First-principles data

We ran r2SCAN+rVV10 on ZnNiF$_6$ (P312, trigonal) and found that its volume is 12.6 Å³ per atom.
When Pt$_2$BeAl (Fm$\bar{3}$m, cubic) is calculated with DFT (r2SCAN), the volume is 13.0 Å³ per atom.
We ran HSE06+D3 on Tl$_2$O (R$\bar{3}$m, rhombohedral) and found that its volume is 21.6 Å³ per atom. When it is measured, the volume is 22.51 Å³/atom (diffraction).
We ran DFT (r2SCAN) on Gd$_3$Sc$_3$IrPd$_2$ (P$\bar{6}$2m, hexagonal) and found that its volume is 22.9 Å³ per atom.
When AcSi$_2$P$_2$N$_7$ (Pmn2$_1$, orthorhombic) is calculated with DFT (r2SCAN), the volume is 11.7 Å³ per atom.
We ran DFT (r2SCAN) on Th$_4$CuAl$_7$H (P3m1, trigonal) (non-spin-polarized) and found that its volume is 21.4 Å³ per atom.
We ran DFT (r2SCAN) on double perovskite Ca$_2$AlTaO$_6$ and found that its volume is 11.1 Å³ per atom.
We ran r2SCAN+rVV10 on InAlI4 (I-4) and found that its volume is 41.0 Å³ per atom.
We ran DFT (r2SCAN) on monoclinic Na$_2$CO$_3$ and found that its volume is 11.1 Å³ per atom. In the lab, it shows a volume of 11.52 Å³/atom (diffraction).
When TiCd (P4/nmm) is calculated with DFT-PBE, the volume is 19.2 Å³ per atom. When it is measured, the volume is 18.88 Å³/atom (diffraction).
We ran DFT (r2SCAN) on Cs3Li2Y5O10 (R3m) and found that its volume is 16.4 Å³ per atom.
When Ba$_2$AuAl (P2$_1$/m, monoclinic) is calculated with DFT (r2SCAN), the volume is 35.6 Å³ per atom.
When La$_2$Ni$_2$Cd (P4/mbm, tetragonal) is calculated with r2SCAN+rVV10, the volume is 21.9 Å³ per atom.
We ran DFT (r2SCAN) on Nb$_3$C$_2$S$_2$ (P$\bar{3}$m1, trigonal) and found that its volume is 14.8 Å³ per atom.
We ran r2SCAN+U on Ca$_2$NiMnO$_6$ (R3, rhombohedral) and found that its volume is 11.4 Å³ per atom.
When MgZrN$_2$ (R$\bar{3}$m, rhombohedral) is calculated with DFT (r2SCAN), the volume is 11.4 Å³ per atom.